{"compound": "NaH₂PO₄", "space_group": "Cc, no. 9", "method": "hybrid DFT (HSE06)", "calculated E_g (direct) [eV]": 7.62}
{"compound": "(CNCl)₄(CCl₄)", "space_group": "P-4, no. 81", "method": "r²SCAN+D4", "calculated E_g (direct) [eV]": 5.08}
{"compound": "LiNbI₂Br₄", "space_group": "C2/m, no. 12", "method": "HSEsol", "calculated E_g (direct) [eV]": 1.87, "volumetric mass density [g cm⁻³]": 4.20, "signed distance to the hull of all other phases (positive above) [meV per atom]": 34}
{"compound": "Sr2LuTaO6", "space_group": "P21/c", "method": "hybrid DFT (HSE06)", "calculated E_g (direct) [eV]": 5.49}
{"compound": "Sr₂PdN₂", "space_group": "Cmc2₁, no. 36", "method": "HSEsol", "calculated E_g (direct) [eV]": 1.77, "volumetric mass density [g cm⁻³]": 6.60, "signed distance to the hull of all other phases (positive above) [meV per atom]": 210}
{"compound": "CuAs₂P₂Br", "space_group": "P-1, no. 2", "method": "hybrid DFT (HSE06)", "calculated E_g (direct) [eV]": 1.44}
{"compound": "RbPrSe2", "space_group": "P63/mmc", "method": "DFT-PBE", "remark": "4f levels left out", "calculated E_g (direct) [eV]": 2.40}
{"compound": "CsLuHgTe₃", "space_group": "Cmcm, no. 63", "method": "hybrid DFT (HSE06)", "calculated E_g (direct) [eV]": 1.67}
{"compound": "CaZnOS", "space_group": "R3m, no. 160", "method": "r²SCANh", "calculated E_g (direct) [eV]": 3.70, "volumetric mass density [g cm⁻³]": 3.61, "observed": "CaZnOS (P63mc): optical gap 4.5 eV (the peak of the host exciton's band, not its onset, at 10 K, by luminescence excitation spectroscopy, on a powder); CaZnOS (hexagonal, P63mc): density 3.66 g/cm³ (calculated from lattice parameters)"}
{"compound": "CaNH", "space_group": "Pnma", "method": "hybrid DFT (HSE06)", "calculated E_g (direct) [eV]": 3.47}
{"compound": "CuGaSe2", "space_group": "C222", "method": "hybrid DFT (HSE06)", "calculated E_g (direct) [eV]": 1.23, "volumetric mass density [g cm⁻³]": 5.46, "observed": "CuGaSe2 (I-42d): band gap 1.68 eV (bulk); CuGaSe2 (chalcopyrite, I-42d): density 5.57 g/cm³ (X-ray density, X-ray diffraction)"}
{"compound": "LaYO₂I₂", "space_group": "Pmma, no. 51", "method": "HSE06+D3", "calculated E_g (direct) [eV]": 4.53, "volumetric mass density [g cm⁻³]": 6.00, "signed distance to the hull of all other phases (positive above) [meV per atom]": 12}
{"compound": "hollandite-type MnO₂", "method": "hybrid DFT (HSE06)", "calculated E_g (direct) [eV]": 3.15, "volumetric mass density [g cm⁻³]": 4.34, "observed": "density 4230 kg/m³ (cryptomelane, α); MnO2 (β, P42/mnm): band gap 0.26 eV"}
{"compound": "Li₂NiF₄", "space_group": "Imma, no. 74", "method": "hybrid DFT (HSE06)", "calculated E_g (direct) [eV]": 6.43}
{"compound": "BaCo2O4", "space_group": "C2", "method": "r²SCAN+U", "calculated E_g (direct) [eV]": 1.42}
{"compound": "Cs₂LiYBi₂", "space_group": "P-4m2, no. 115", "method": "hybrid DFT (HSE06)", "calculated E_g (direct) [eV]": 1.86}